Simulation summary

orthorhombic Cs2VI3F (Immm) (uniaxial [010] strain of +1%) was studied in DFT (r2SCAN), where its maximum local spin moment equals 2.457 μ_B, its strain-induced change in total energy equals 0.430 meV/atom and its axial stress under uniaxial loading (tensile positive) equals 0.366 GPa.
cubic HfRhNiSn (F-43m) was studied in DFT (r2SCAN) (remark: without LO-TO splitting), where its maximum zone-center phonon frequency (no LO-TO splitting) equals 170 cm⁻¹.
Within WC, trigonal Cs2LiScCl6 (P-3m1) (same cell size and shape as Cs2LiAlCl6) is found to have a calculated band gap E_g of 3.85 eV.
tetragonal VWRh6 (P4/mmm) was studied in DFT (PBEsol), where its volume equals 13.6 Å3/atom.
In the lab, unstrained BeO (P42/mnm) shows a volume of 6.97 Å³/atom (diffraction). Within Tersoff (force field), beta-BeO (+2.4% biaxial strain parallel to (001)) is found to have a volume of 8.3 Å3/atom.
L12 CrNi3 (Pm-3m) was studied in hybrid DFT (HSE06), where its magnetization M equals 1.25 μB/atom.
HgO (R3m) was studied in DFT (r2SCAN), where its lowest zone-center optical phonon frequency (negative if imaginary) equals 18.85 cm⁻¹.
Within hybrid DFT (HSE06), monoclinic Ti2ZrC (C2/m) (remark: without LO-TO splitting) is found to have a maximum zone-center phonon frequency (no LO-TO splitting) of 659 cm⁻¹.
orthorhombic Nb3Ir5 (Amm2) was studied in DFT (PBEsol), where its E_form equals -0.54 eV atom⁻¹.
tetragonal Pd2CuAl3 (P4/mmm) was studied in WC, where its calculated band gap E_g equals 0.00 eV.
hexagonal LuHAt2 (P6_3/mmc) was studied in HSE06+D3, where its calculated smallest valence-to-conduction band gap at the same k-point equals 3.620 eV.
Within PBEsol+D3(BJ), monoclinic Sn7GeAs8Se8 (P2) (pressure: 4 GPa) is found to have a calculated smallest valence-to-conduction band gap at the same k-point of 1.071 eV.
Within r2SCAN+rVV10, tetragonal Tl2HgSiSe4 (I-42m) (pressure: 1 GPa) is found to have a calculated band gap E_g of 1.14 eV.
orthorhombic BaSrAg4 (Immm) was studied in SG4, where its N(E) within ~0.2 eV of E_F equals 0.369 states/eV per atom.
EuTi2Ir2 (I4/mmm) was studied in DFT (r2SCAN), where its N(E) within ~0.2 eV of E_F equals 1.137 states/eV per atom, its spin polarization near the Fermi level equals 46.92 %, its Voigt–Reuss–Hill shear modulus equals 33.56 GPa, its isotropic Young's modulus in the Voigt–Reuss–Hill (VRH) scheme equals 93.01 GPa, its second-order elastic constant C11 equals 164.6 GPa and its second-order elastic constant C12 equals 128.1 GPa.
monoclinic HfSn2Se4Te2 (C2/m) was studied in rVV10, where its compression modulus equals 24 GPa.
Within hybrid DFT (HSE06), Al2B2P3As (P3m1) is found to have a volume of 16.3 Å3/atom.
rhombohedral HfSnPtSe6 (R3) (+1.2% biaxial strain parallel to (0001)) was studied in HSE06+D3(BJ) (remark: without LO-TO splitting), where its maximum zone-center phonon frequency (no LO-TO splitting) equals 237 cm⁻¹.
Within MACE-MPA-0 (machine-learned potential), rhombohedral Rb4SeTe (R-3m) is found to have a volume of 48.6 Å3/atom.
monoclinic W2V2Si3Ge (Pm) was studied in DFT (PBEsol), where its bulk resistivity at room temperature equals 25.5 uOhm cm.
Within r2SCAN+D3(BJ)-ATM, hexagonal CsScS2 (P6_3/mmc) is found to have a conduction-band effective mass of 0.57 m_e.
Within PBEsol+DMFT, rhombohedral Li2TaNbSe6 (R3) is found to have a largest paramagnetic-state d-shell local moment at long times of 0.045 μ_B and a largest instantaneous d-shell magnetic moment of 1.682 μ_B.
tetragonal In3Al2P5 (I-4m2) (+2% (001) biaxial strain, out-of-plane dimension fixed) was studied in DFT (PBEsol) (remark: doubtful), where its ε_s equals 13.1.
Within PET-MAD-S 1.6 (machine-learned potential), RhCuAl4 (P4/mcc) (remark: without LO-TO splitting) is found to have a maximum zone-center phonon frequency (no LO-TO splitting) of 378 cm⁻¹.
Within PET-MAD-S 1.6 (machine-learned potential), trigonal SnGe6Si (P3m1) (pressure: 0.5 GPa) (remark: without LO-TO splitting) is found to have a maximum zone-center phonon frequency (no LO-TO splitting) of 369 cm⁻¹.
monoclinic Si2Se3O (C2) was studied in DFT (PBEsol), where its E_form equals -0.93 eV atom⁻¹.
Within PET-OMAD-S (machine-learned potential), In3Ga2P4Sb (R3m) (+0.8% biaxial strain in the (0001) plane) (remark: without LO-TO splitting) is found to have a maximum zone-center phonon frequency (no LO-TO splitting) of 346 cm⁻¹.
monoclinic Sr2Ca2Cd2As2SbP (Cm) was studied in DFT (r2SCAN), where its calculated band gap E_g equals 1.02 eV.
orthorhombic BaSeI (Immm) was studied in DFT (r2SCAN), where its D_calc equals 4.561 g/cm^3, its mean NN distance equals 3.090 angstrom, its cell length a equals 4.676 angstrom, its b lattice parameter equals 6.824 angstrom, its c-axis lattice parameter equals 15.66 angstrom and its mean distance between the Se site and its first-shell neighbors equals 2.398 angstrom.
Within PET-OMat-S (machine-learned potential), cubic LuNi4Au (F-43m) (same cell size and shape as HfNi4Au) is found to have a lowest zone-center optical phonon frequency (negative if imaginary) of 114.7 cm⁻¹.
Within DFT (PBEsol), monoclinic Y4SiSeS2 (P2/m) is found to have a N(E) within ~0.2 eV of E_F of 0.330 states/eV per atom, a Voigt–Reuss–Hill shear modulus of 54.30 GPa, an isotropic Young's modulus in the Voigt–Reuss–Hill (VRH) scheme of 134.8 GPa, a VRH Poisson's ratio of 0.241, a longitudinal acoustic velocity (polycrystalline average) of 5.662 km/s and an isotropic aggregate V_S of 3.308 km/s.
monoclinic Sc3GaN4 (C2/m) was studied in HSEsol, where its calculated band gap E_g equals 1.58 eV.